DFT results

Ru in Fm$\bar{3}$m, #225, (111) face, 11.0 Å slab
functional: DFT (PBEsol)
work function: 5.24 eV
experiment: Ru (hexagonal close packed, P63/mmc): work function 4.71 eV

low-temperature Li$_3$AsO$_4$
functional: r2SCAN meta-GGA
lattice constant a: 6.250 Å
lattice constant b: 5.366 Å
lattice constant c: 4.943 Å
experiment: a = 6.276 Å (powder X-ray diffraction, on the paper's own axes)